Calculations on KCu2As2 (I4/mmm) with DFT (r2SCAN) yield a V/N of 18.7 Å3/atom.

With DFT (PBEsol), we obtain for PdPbF₆ (R-3) ((0001) in-plane biaxial strain of -2%) (remark: without LO-TO splitting) a highest Γ-point phonon frequency of 550 cm^-1.

With DFT (PBEsol), we obtain for SiC (Imm2) (at 8 GPa) a V/N of 10.8 Å3/atom. When SiC (51-layer polytype, R3m) at ambient pressure is measured, the volume is 10.34 Å³/atom (diffraction).

With DFT (PBEsol), we obtain for VMo (P4/nmm) (remark: without LO-TO splitting) a highest Γ-point phonon frequency of 325 cm^-1.

With hybrid DFT (HSE06), we obtain for Ta₂Os (P-3m1) a N(E) within ~0.2 eV of E_F of 0.267 states/eV per atom, a modulus of rigidity (Hill average) of 148.2 GPa, a polycrystalline Young's modulus (Hill) of 378.5 GPa, a C11 of 470.6 GPa, a C12 of 175.5 GPa and a C13 of 198.7 GPa.

With DFT (PBEsol), we obtain for CdZn4S4Te (R3m) (remark: doubtful: the gap is so narrow that the bands may be crossed or inverted) a theoretical band gap of 0.11 eV.

Calculations on Rh₇Al (Fm-3m) with PBEsol+SOC yield a N(E) within ~0.2 eV of E_F of 0.987 states/eV per atom.

With HSE06+D3(BJ), we obtain for ZnSnS₃ (R-3) a ΔH_f of -0.69 eV/atom.

With DFT (LDA), we obtain for InAl₄Sb₅ (Imm2) a harmonic mean of the directional hole effective masses of 0.176 m_0.

With DFT (r2SCAN), we obtain for ScAl3N4 (Amm2) (-1.6% uniaxial strain along [010]) an E(ε) − E(0) of 2.251 meV atom⁻¹ and a uniaxial stress σ (positive in tension) of -3.909 GPa.

Calculations on Hg3ZnTe4 (Pm) (-1.2% uniaxial strain along [100]) with DFT (r2SCAN) yield a V/N of 33.5 Å3/atom.

With PET-MAD-S 1.6 (machine-learned potential), we obtain for Mg₂ZnAs₂ (P3m1) a ΔH_f of -0.60 eV/atom.

Calculations on PdZrF₆ (R-3) with DFT (r2SCAN) yield a frequency of the lowest Γ-point optical mode (negative values denote imaginary frequencies) of -26.86 cm^-1.

Calculations on PtRh₂Ga (Cmmm) with HSE03 yield a theoretical band gap of 0.00 eV.

With DFT (PBEsol), we obtain for W₂IrRh (Pmm2) a ΔH_f of -0.25 eV/atom.

Calculations on SrMgAu2Al2 (P-3m1) with optPBE-vdW yield a N(E) within ~0.2 eV of E_F of 0.362 states/eV per atom.

With SCAN0, we obtain for Y₂O₂Te (I4/mmm) (uniaxial [100] strain of +1.6%) a theoretical band gap of 2.47 eV.

With PET-OMAD-S (machine-learned potential), we obtain for WP₂ (Cmc2₁) ((001) in-plane biaxial strain of +2%) an E(ε) − E(0) of 12.45 meV atom⁻¹ and a half-trace of the in-plane stress tensor (compression negative) of 6.808 GPa.

With DFT (PBEsol), we obtain for HfTiN2 (I41/amd) a B_0 of 283 GPa.

Calculations on Ag₃BiS₄ (I-42m) with BEEF-vdW yield a frequency of the lowest Γ-point optical mode (negative values denote imaginary frequencies) of 32.12 cm^-1.

Calculations on La4NiAl3 (Pmm2) (on the lattice of La4NiGa3) with DFT (r2SCAN) yield a mean distance to the closest neighbouring atom of 2.760 Å and an average distance from the Al site to its 2 nearest neighbors of 2.536 Å.

With MACE-MPA-0 (machine-learned potential), we obtain for BaBe₂Sb₂ (I4/mmm) a V/N of 24.5 Å3/atom.

With MS2, we obtain for HfNbCAl (P63mc) (remark: doubtful: it includes the strain energy of another functional's geometry) a ΔH_f of -0.66 eV/atom.

Calculations on Ni₂In₃ (P-3m1) (uniaxial [11-20] strain of -1.6%) with r²SCAN+rVV10 yield a N(E) within ~0.2 eV of E_F of 0.305 states/eV per atom, an E(ε) − E(0) of 1.814 meV atom⁻¹ and a uniaxial stress σ (positive in tension) of -2.115 GPa.

Calculations on MgZn₄S₅ (I-4) with r²SCAN+D4 yield a harmonic mean of the directional hole effective masses of 0.459 m_0.

Calculations on CdZn3Se3Te (R3m) with DFT (PBEsol) yield a V/N of 25.1 Å3/atom.

Calculations on LuCoPO (P4/nmm) with r²SCAN+SOC yield a net magnetic moment μ of 0.13 μ_B/atom.

With hybrid DFT (HSE06), we obtain for delafossite YCuO₂ (R-3m) an a of 3.522 Å, a c-axis length of 17.12 Å, a ρ of 4.995 g cm⁻³, a mean distance to the closest neighbouring atom of 1.939 Å and an average distance from Y to its 6 nearest neighbors of 2.279 Å. When it is measured, a = 3.533, c = 17.136 Å (delafossite).

With DFT (r2SCAN), we obtain for CaPdRuGe₂ (I-4m2) a N(E) within ~0.4 eV of E_F of 0.377 states/eV per atom.

With r²SCAN+rVV10, we obtain for CsVOBr3Cl (P1) (remark: doubtful) a conduction-band effective mass of 3.83 m_0.

With MS1, we obtain for B19 WIr (Pmma) a V/N of 14.6 Å3/atom. Experiment gives it a volume of 14.78 Å³/atom (diffraction).

With DSH, we obtain for MgSiS₃ (R-3) a theoretical band gap of 2.87 eV.